First-principles data

crystal, symmetry, case, expt., theory, "average κL at 300 K (MLIP, BTE) [W/(m K)]", "κph at 300 K along the most thermally conductive direction, from the BTE using a machine learning potential (MLP) [W/(m K)]", "κL along the lowest-κ direction at 300 K (MLIP, BTE) [W/(m K)]", "lattice thermal conductivity anisotropy ratio κ_max/κ_min at 300 K (BTE, machine-learned potential)", Tr(κL)/3 of the isotope-pure crystal at 300 K from the phonon Boltzmann equation with an ML interatomic potential [W/(m K)], average phonon linewidth-to-frequency ratio at 300 K from the Boltzmann transport equation with a machine-learned interatomic potential [%]
La3PSe3, Pm-3m, temperature: 300, -, "Boltzmann equation in PET-MAD, on a structure that the potential relaxed and DFT didn't", 4.50, 4.50, 4.50, 1.00, 4.54, 1.6
CuNbSe2, P63mc, temperature: 300, -, Boltzmann equation in PET-OMAD (on a structure that the potential relaxed and DFT didn't), 4.10, 4.40, 3.40, 1.31, 4.10, 3.7
LaLuO2Te, P4/nmm, temperature: 300, -, "Boltzmann equation in PET-MAD, on a structure that the potential relaxed and DFT didn't", 7.11, 9.86, 1.62, 6.10, 7.23, 1.3
HT-LiCoO2, -, temperature: 300, "thermal conductivity = 4 W/(m K) (polycrystal, 280 K, steady-state)", "Boltzmann equation in PET-MAD, on a structure that the potential relaxed and DFT didn't", 23.30, 31.56, 6.77, 4.66, 23.60, 1.8
cristobalite-type BPO4, I-4, temperature: 300, -, Boltzmann equation in PET-MAD (on a structure that the potential relaxed and DFT didn't), 46.30, 48.80, 41.2, 1.18, 46.50, 0.7
AcBr3, P63/m, temperature: 300, -, "Boltzmann equation in PET-MAD, on a structure that the potential relaxed and DFT didn't", 0.98, 1.52, 0.72, 2.12, 0.99, 3.7
BiAsO4, I41/amd, temperature: 300, -, "Boltzmann equation in PET-OMAD, on a structure that the potential relaxed and DFT didn't", 3.42, 5.08, 2.59, 1.96, 3.42, 2.9
KReO4, I41/a, temperature: 300, -, "Boltzmann equation in PET-MAD, on a structure that the potential relaxed and DFT didn't", 0.95, 0.96, 0.93, 1.03, 0.95, 6.7
KScBr2F2, P4/mmm, temperature: 300, -, "Boltzmann equation in PET-MAD, on a structure that the potential relaxed and DFT didn't", 3.04, 3.82, 1.48, 2.59, 3.05, 4.4
KCeIO6, P312, temperature: 300, -, Boltzmann equation in PET-OMat (on a structure that the potential relaxed and DFT didn't), 1.50, 2.00, 0.60, 3.26, 1.50, 3.1
Sr2ZnAs2, Ibam, temperature: 300, -, "Boltzmann equation in PET-MAD, on a structure that the potential relaxed and DFT didn't", 1.78, 2.12, 1.39, 1.53, 1.79, 2.4
LiTm2PS2, R3m, temperature: 300, -, "Boltzmann equation in PET-OMat, on a structure that the potential relaxed and DFT didn't", 6.44, 8.40, 2.52, 3.33, 6.46, 2.1